1. SiSn (P-3m1): MS2 (remark: doubtful) average DOS within approximately ±0.2 eV of the Fermi level 0.215 states/eV per atom
2. Li7TiO6 (R3): WC (remark: doubtful: it includes the strain energy of another functional's geometry) formation energy from the elements -2.08 eV/atom
3. Ge3C2 (Imm2): rev-vdW-DF2 cell volume per atom 14.2 Å³/atom
4. tetragonal chalcocite (copper(I) sulfide), -0.5% uniaxial strain along [110]: LDA (remark: doubtful) hole conductivity effective mass (directional harmonic mean) 1.060 m_0; vs lab value: Cu2S (P21/c): hole mass 1.7 m_e (approximate, p-type bulk)
5. Cd2TiSnO6 (R3), +0.8% biaxial strain in the (0001) plane: LDA calculated minimum direct band gap 2.143 eV
6. GaAlPAs (Pmm2), +1% biaxial strain in the (001) plane, other dimensions held: PBEsol strain energy 2.223 meV per atom, average of the two in-plane principal stresses (tension taken as positive) 1.701 GPa
7. ZnSnN2 (R3m): PBEsol formation energy from the elements 0.04 eV/atom
8. WMoS2Se2 (P3m1), +2.4% biaxial strain in the (0001) plane: PBE+D3(BJ) relative change in the (0001) interplanar spacing -0.842 %
9. GaAlSb2 (Cm), +1.12% shear strain between [100] and [010]: PBE calculated bandgap 0.00 eV
10. TaWMo2 (P2/m), +1% biaxial strain in the (001) plane: r2SCAN cell volume per atom 16.4 Å³/atom
11. Ti2NiAl5 (P2), at 4 GPa: PBEsol average DOS within approximately ±0.2 eV of the Fermi level 0.594 states/eV per atom
12. WMo3Se8 (Pmm2), +1.5% biaxial strain in the (010) plane, other dimensions held: rev-vdW-DF2 hole conductivity effective mass (directional harmonic mean) 0.910 m_0, strain energy 5.870 meV per atom, average of the two in-plane principal stresses (tension taken as positive) 3.112 GPa
13. KBiO2 (R-3m): PBEsol conduction-band effective mass 0.34 m_0
14. Ta2WMo2 (C2/m), +1.5% biaxial strain in the (001) plane: LDA average DOS within approximately ±0.2 eV of the Fermi level 0.492 states/eV per atom
15. Cd2Sn2SeTe3 (P4/mmm): MACE-MPA-0 (machine-learned potential) bulk modulus B0 40 GPa
16. Ge2Sn (I-4m2): vdW-DF-cx cell volume per atom 27.6 Å³/atom
17. Hf3BC2 (I4/mmm), at 8 GPa: PBE cell volume per atom 12.6 Å³/atom
18. La2FeAlO6 (R-3): PBE (remark: not the ground state) largest single-site spin moment (m_max) 3.785 Bohr magnetons
19. AlB2-type YB2 (P6/mmm): PBEsol average DOS within approximately ±0.2 eV of the Fermi level 0.331 states/eV per atom, mean Fermi speed 5.988 10⁵ m/s, Hill-averaged shear modulus GH 159.3 GPa, modulus of elasticity (Hill average) 365.7 GPa, stiffness matrix element C11 378.9 GPa, stiffness matrix element C12 48.82 GPa
20. Zn8S7Se (P3m1): PBE conduction-band effective mass 0.17 m_0
21. zircon-type ScPO4 (I41/amd): PBEsol cell volume per atom 10.5 Å³/atom; vs lab value: volume 10.43 Å³/atom (diffraction)
22. MnCoNi2 (Pmmm), -2.4% uniaxial strain along [100], other dimensions held: MEAM (force field) strain energy 6.583 meV per atom, tension-positive uniaxial stress -8.089 GPa
23. Ti3TaNb2C6 (P2/m), +3% shear strain between [100] and [001]: r2SCAN average DOS within approximately ±0.4 eV of the Fermi level 0.284 states/eV per atom, strain energy 6.668 meV per atom, tangential stress 6.633 GPa
24. HfVS4 (Pc): PBEsol crystallographic density Dx 5.662 g/cm³, average nearest-neighbor distance 2.396 Å, a-axis length 5.854 Å, cell parameter along the b axis 6.109 Å, cell length c 5.867 Å, lattice angle β of the conventional cell 90.64 degrees